First-principles data

| Crystal | Symmetry | Method | Mean atomic volume [Å^3/atom] | experiment |
|---|---|---|---|---|
| Ga2Sn2S5 | Pna21 | B3LYP | 26.7 | volume 23.33 Å³/atom (diffraction) |
| Ba2In2Se5 | Pbca | r2SCAN0 | 31.3 | volume 30.57 Å³/atom (diffraction) |